Computed values

crystal & symmetry & case & functional & atomic volume [Å³ per atom] & expt. \\
\hline
BaThS3 & Pnma & - & DFT (r2SCAN) & 27 & - \\
AgScSCl2 & P2_1/m & - & DFT (r2SCAN) & 24 & - \\
(NH4)8(SeO3I)(IO4)7 & P1 & - & HSE06+D3 & 11 & - \\
Sr12GeAs3N4 & Pm & - & DFT (r2SCAN) & 27 & - \\
MgSc8SiS10 & P-1 & - & DFT (LDA) & 18 & - \\
Y2NiGa & Amm2 & - & DFT-PBEsol & 21 & - \\
BaY6ThON7 & P4/mmm & - & r2SCAN+rVV10 & 16 & - \\
TlGa5(OH)6F12 & P-1 & - & DFT (r2SCAN) & 10 & - \\
BaMg5Nb5O17(PO4) & P1 & no spin & r2SCANh & 13 & - \\
LiInSn2N4 & I-42m & - & hybrid DFT (HSE06) & 14 & - \\
La2Ti2Sn2C & I4/mmm & - & DFT (r2SCAN) & 23 & - \\
rhombohedral LaAlO3 & R-3c & - & DFT (r2SCAN) & 11 & volume = 10.85 Å³/atom (diffraction) \\